Ti2Mn3Fe (space group R-3m) by GGA-PBEsol -> elastic tensor component C13 154.5 GPa, elastic tensor component C33 369.3 GPa, elastic tensor component C44 82.44 GPa, maximum atom-resolved spin moment 1.348 Bohr magnetons, Poisson's ratio (Voigt–Reuss–Hill average) 0.338, speed of sound (longitudinal, polycrystalline) 6.721 km s⁻¹
Pd3MgCu2 (space group P-3m1) by MACE-MPA-0 (machine-learned potential) -> modulus of rigidity (Hill average) 44.73 GPa, Hill Young's modulus E_H 119.5 GPa, elastic tensor component C11 189.6 GPa, elastic tensor component C12 82.39 GPa, elastic tensor component C13 83.93 GPa, elastic tensor component C33 217.7 GPa
TiCu2Sb (space group P4/mmm) by r²SCAN -> density of electronic states g(E) within roughly 0.2 eV on either side of the Fermi level 0.424 states/eV per atom, average electron speed at the Fermi level 4.788 10⁵ m/s, isotropically averaged Drude plasma energy 4.340 eV, in-plane Drude plasma frequency 4.656 eV, ħω_p,c 3.624 eV, orientation-averaged ρλ product 13.67 10⁻¹⁶ Ω m²
Sc2HfNbO (space group P4/mmm) by GGA-PBEsol -> lowest Γ-point phonon frequency excluding acoustic modes (imaginary reported as negative) 125.5 cm^-1
TlGaSSe (space group C2/m) by HSE -> theoretical E_g^dir 1.468 eV
Li2TaBiO6 (space group R3) by DFT-LDA -> theoretical E_g 1.7 eV
cerium oxytelluride (Ce2O2Te) (space group P-3m1) by r²SCAN (remark: doubtful: so small a gap may close between the k-points) -> theoretical E_g 0.1 eV [experimental value: Ce2O2Te (I4/mmm): optical gap 2.1 eV (roughly, at an unstated temperature, from a diffuse-reflectance Tauc plot, on a powder)]
PtPd2Si2 (space group P4/mbm) by GGA-PBEsol -> lowest Γ-point phonon frequency excluding acoustic modes (imaginary reported as negative) 64.31 cm^-1
KRbAgRhF6 (space group F-43m) by r²SCAN+D3(BJ) -> CBM effective mass 1.01 m_0
Pb2NiF6 (space group P-3) by rVV10 -> volume 14 Å³/atom
ZrNb2 (space group Fmmm) by r²SCAN -> theoretical E_g 0.0 eV
Heusler HfPd2Al (space group Fm-3m) by PBEsol+DMFT -> theoretical E_g 0.0 eV [experimental value: band gap 0 eV (L2_1, a metal, no gap)]
ordered Cs0.5Rb0.5KAuSb (space group Pm) by r²SCAN -> lattice parameter along the a axis 6.572 angstrom, unit-cell edge length b 6.914 angstrom, c 6.965 angstrom, crystal density 5.180 g cm⁻³, average distance from each atom to its closest neighbor 3.120 angstrom, lattice parameter β (conventional cell) 108.9 deg
TiMoGeC3 (space group P3m1) by LAK (remark: doubtful: it includes the strain energy of another functional's geometry) -> formation energy 0.2 eV per atom
HgZn2Te3 (space group P3m1) by HSE -> volume 31 Å³/atom
MgYZnGa (space group F-43m) by BEEF-vdW -> lowest Γ-point phonon frequency excluding acoustic modes (imaginary reported as negative) 125.4 cm^-1
BaMgH2O2At2 (space group Cm) by DSH -> theoretical E_g 4.4 eV
AgZnSH (space group R-3m) by r²SCAN -> theoretical E_g^dir 2.497 eV
Hf2ZrGa3Al6 (space group Fmmm) by r²SCAN -> density of electronic states g(E) within roughly 0.4 eV on either side of the Fermi level 0.288 states/eV per atom
strontium metaniobate (SrNb2O6) (space group P-31m) by GGA-PBEsol -> modulus of rigidity (Hill average) 42.28 GPa, Hill Young's modulus E_H 111.2 GPa, elastic tensor component C11 233.8 GPa, elastic tensor component C12 128.3 GPa, elastic tensor component C13 54.22 GPa, elastic tensor component C33 96.42 GPa
In2Ga4Sb5P (space group Cm) by r²SCAN -> enthalpy of mixing ΔH_mix from the Cmc21 end members InGa2P3 and InGa2Sb3 31.76 meV per atom
BaCdPt2In (space group F222) by GGA-PBEsol (remark: doubtful: it relaxed to a cell whose proportions differ from the given one's by over 8%) -> volume 23 Å³/atom
HgGeSb2 (space group R-3m) by PET-OMat-S (machine-learned potential) -> lowest Γ-point phonon frequency excluding acoustic modes (imaginary reported as negative) 59.75 cm^-1
IrAl2 (space group P-62m) by HSE -> density of electronic states g(E) within roughly 0.2 eV on either side of the Fermi level 0.183 states/eV per atom
SrCaMg3Ga (space group R3m) by optB86b-vdW -> density of electronic states g(E) within roughly 0.4 eV on either side of the Fermi level 0.649 states/eV per atom, enthalpy of mixing ΔH_mix from the R-3m end members Ca2Mg3Ga and Sr2Mg3Ga 3.461 meV per atom
elpasolite Cs2KScCl6 (space group Fm-3m) by r²SCAN -> volume 33 Å³/atom
RhCu5 (space group R32) by r²SCAN -> out-of-plane (c-axis) ρλ product 11.41 10⁻¹⁶ Ω m²
BaCdB2O5 (space group C2) by GGA-PBEsol -> theoretical E_g^dir 3.261 eV
Zr3PtGa5 (space group P-62m) by rev-vdW-DF2 -> formation energy -0.7 eV per atom
HfMoS2Te2 (space group P3m1) by TM -> density of electronic states g(E) within roughly 0.2 eV on either side of the Fermi level 0.382 states/eV per atom
stannite Cu2ZnGeS4 (space group I-42m), -1.5% biaxial strain in the (001) plane, other dimensions held by r²SCAN (remark: without LO-TO splitting) -> highest optical phonon frequency at Γ 390 cm^-1
Fe2Ga3 (space group P-3m1) by PET-OMat-S (machine-learned potential) -> formation energy -0.1 eV per atom